DFT results

## HoNiGa₄ (Cmcm, No. 63)
r²SCAN results
remark: 4f moments left out
magnetic moment per atom: 0.00 Bohr magnetons per atom

## Pt₂Si(001) surface (I4/mmm, No. 139)
RPBE results
specific surface energy: 1.18 J/m^2

## ZrNb₅C₅ (C2/m, No. 12)
r²SCAN results
magnetic moment per atom: 0.00 Bohr magnetons per atom

## InAlN₂ (Pna2₁, No. 33)
GLLB-SC results
computed offset of the lowest direct bandgap above the fundamental bandgap with the GLLB-SC functional: 0.00 eV

## Sr₃As₄(010) surface (Fdd2, No. 43)
band alignment (HSE06, as a correction to r²SCAN+rVV10) results
remark: about 0.4 eV less on a face of like energy
HSE06 driving force for photocatalytic H₂ evolution at pH 7: 1.43 eV

## CaCdHf₂O₆ (R3, No. 146)
r²SCAN results
magnetic moment per atom: 0.00 Bohr magnetons per atom

## GaGeTe (R-3m), neutral Te vacancy
r²SCAN+D4 results
M_tot(with vacancy) − M_tot(pristine): 0.00 Bohr magnetons

## Zn₂HfO₄ (C2/m, No. 12), aluminum interstitial
a hydrogen-like model (on r²SCAN's band mass) results
remark: a hydrogen-like estimate
donor depth below Ec: 0.02 eV

## zinc-blende ZnS (F-43m, No. 216)
r²SCAN results
volume per atom: 19.6 A^3/atom
lab value: volume = 19.09 Å³/atom (diffraction)

## Ag₂CdGeSe₄(001) surface (I-4, No. 82)
r²SCAN+rVV10 results
remark: may be polar
specific surface energy: 0.59 J/m^2

## TiNbC₂ (R-3m, No. 166)
r²SCAN results
equilibrium crystal shape (ECS) elongation: 1
Wulff shape flatness: 1
percentage of total facet area from the dominant form in the equilibrium morphology: 100 %
Wulff-shape surface energy Σγ_hkl A_hkl/ΣA_hkl: 1.607 J/m^2
formation energy at a particle size of 5 nm: -0.680 eV atom⁻¹
Wulff shape sphericity Ψ: 0.81

## ZrSnF₆ (P2/c, No. 13)
r²SCAN results
shear modulus G: 22 GPa
Young modulus: 56 GPa

## La₃Pd₂Cu₃ (Cmcm, No. 63)
r²SCAN+rVV10 results
shear modulus G: 18 GPa
Young modulus: 49 GPa

## Li2SrCoO4 (I-42m)
r²SCAN results
volumetric mass density: 3.97 g/cm3
decomposition energy ΔEd (compound minus competing phases): 43 meV atom⁻¹
cohesive energy: 4.64 eV atom⁻¹

## SrMg₇Zn₄O₁₂ (P3m1, No. 156)
r²SCANh results
volume per atom: 10.0 A^3/atom

## zinc-blende InP (F-43m, No. 216), silicon interstitial
r²SCAN+rVV10 results
difference in total cell magnetic moment (with minus without one interstitial Si atom): 0.00 Bohr magnetons